DFT-PBEsol gives the (100) surface of SrRu2As2 [I4/mmm] (4.2 Å film) a work function Φ of 4.37 eV.
DFT-PBE gives the point defect C(N) (site 2 of 3) in YAl7N8 [Cmmm] (6.25% C) (remark: doubtful: the moment doesn't fit the electron count, so bands are partly filled on this k-mesh) a total magnetization of the cell of 0.751 μ_B and a largest single-site spin moment (m_max) of 0.257 μ_B.
PBE+D3(BJ) predicts that α-quartz GeO2(0001) (5.7 Å film) has an IP of 8.09 eV.
DFT-PBEsol gives the neutral point defect As(Al) (site 1 of 4) in Ga4Al4As3Sb5 [P1] (32-atom cell, from the pure elements) (remark: doubtful: it includes the strain energy of another functional's geometry) a formation energy E_f of 1.24 eV.
PBE+D3(BJ) predicts that MgZn5O6(10-10) [P31m] (14.8 Å film) has a conduction band minimum below the vacuum level of 4.95 eV.
SevenNet-l3i5 (machine-learned potential) predicts that In3Al2As2Sb3 [Imm2] (remark: without LO-TO splitting) has a highest phonon wavenumber at q = 0 (without LO–TO splitting) of 302 cm⁻¹.
DFT-PBEsol predicts that the point defect C(N) (site 3 of 8) in Ge3Si3N8 [Pm] (1 in 16) has a ΔE_sub of 3.62 eV.
DFT-PBE predicts that the neutral point defect V(O) (site 4 of 4) in Cd2MoWO8 [P2] (24-atom cell) has a calculated largest eigenvalue gap in the neighborhood of the Fermi level of 1.438 eV and a calculated gap between the highest occupied and lowest unoccupied levels of 0.948 eV.
DFT-PBE gives TaNbN2 [Pmc21] an a of 3.204 Å, a cell length b of 5.725 Å, a lattice parameter c of 5.678 Å, a mass density of 9.624 g/cm^3, an average nearest-neighbor distance ⟨dNN⟩ of 2.054 Å and a shortest nearest-neighbor distance of 2.018 Å.
DFT-PBEsol gives the (110) surface of CsCl-type RuSi [Pm-3m] (12.4 Å film) a near-Fermi-level density of states (DOS, window half-width ≈ 0.2 eV) of 0.313 states/eV per atom.
DFT-PBE predicts that TiMoC [P3m1] has an average volume per atom of 12.7 Å³/atom.
DFT-r2SCAN gives the point defect Ge(Sb) (next to 4 Al) in GaAl2Sb3 [I-4m2] (1 in 15) a ΔE_sub of 1.01 eV.
PBE+D3(BJ) gives a free-standing 2D crystal of HfSnS2Se2 [Pm] (1 layer) an energy of cleavage of 0.35 J/m2.
DFT-r2SCAN gives the point defect In(Ge) (site 1 of 3) in Ge3SiO8 [P2] (1 in 6) an a of 4.329 Å, a cell length b of 5.329 Å, a lattice parameter c of 4.809 Å, a mean dopant–neighbour distance over the 6 closest atoms of 2.099 Å and a relative change in volume per atom of 5.296 %.
DFT-r2SCAN gives TiGa3O6 [R3] (remark: doubtful: it includes the strain energy of another functional's geometry) an E_f of -2.30 eV per atom.
DFT (LDA) predicts that a free-standing 2D crystal of matlockite-type BiOI (2 layers) has an IP of 6.50 eV.
DFT-PBEsol predicts that MnP-type NiSi(001) [Pnma] (8.3 Å film) has a surface formation energy of 2.19 J/m2.
DFT-r2SCAN predicts that Y2O3(010) [Pccn] (12.1 Å film) has a calculated minimum direct band gap of 2.845 eV. In the lab, bulk Y2O3 (Ia-3) shows a band gap of 5.5 eV.
MACE-MPA-0 (machine-learned potential) predicts that WMoN2(100) [Imm2] (5.7 Å film) has a surface formation energy of 2.04 J/m2.
vdW-DF-cx gives the (100) surface of CaGa [Cmcm] (5.9 Å film) a work function Φ of 2.15 eV.
DFT (LDA) predicts that TiPtSi2 [Pmn21] has a near-Fermi-level density of states (DOS, window half-width ≈ 0.2 eV) of 0.418 states/eV per atom.
DFT-PBEsol predicts that CsCl-type MgSc(110) (5.0 Å film) has a work function Φ of 3.51 eV.
HSE03 gives a free-standing 2D crystal of CaBiS2F [P4/nmm] (2 layers) a conduction band minimum below the vacuum level of 4.34 eV.
r2SCAN+D3(BJ) predicts that WMo3Se8 [P-6m2] has an a of 3.300 Å and a lattice parameter c of 26.06 Å.
rSCAN predicts that InGaS3 [Cc] has a calculated minimum direct band gap of 1.717 eV. In experiments on InGaS3 (P61), the band gap is 2.73 eV (imaging spectroscopic ellipsometry).
DFT-HSE06 predicts that Al2NP(11-20) [R3m] (6.9 Å film) has a conduction band minimum below the vacuum level of 3.59 eV.
rev-vdW-DF2 gives Zr4TaC5(110) [I4/mmm] (4.6 Å film) (remark: doubtful: it includes the strain energy of another functional's geometry) a surface formation energy of 2.02 J/m2.
PET-MAD-S 1.6 (machine-learned potential) gives NaTiAsCl [R3m] (remark: without LO-TO splitting) a highest phonon wavenumber at q = 0 (without LO–TO splitting) of 255 cm⁻¹.
r2SCAN+SOC gives HfZrCu(100) [I4mm] (9.5 Å film) (remark: doubtful: it includes the strain energy of another functional's geometry) a surface formation energy of 2.13 J/m2.
PET-OMAD-S (machine-learned potential) gives HfTaC2 [R-3m] an average volume per atom of 11.5 Å³/atom.
DFT-PBEsol predicts that the point defect Nb(Mo) (site 2 of 2) in CaCdMo2O8 [I-4] (1 in 4) has a total magnetization of the cell of 1 μ_B and a largest single-site spin moment (m_max) of 0.111 μ_B.
DFT-PBEsol gives B4As3N [P-43m] a Voigt–Reuss–Hill shear modulus of 148.2 GPa, an E_VRH of 344.2 GPa, an energy of mixing ΔE_mix (reference states: BAs and BN, both in space group F-43m) of 446.6 meV/atom, a polycrystalline Poisson's ratio ν (Hill average) of 0.161, an empirically estimated Vickers hardness of 22.38 GPa and a vL (polycrystal) of 8.468 km/s.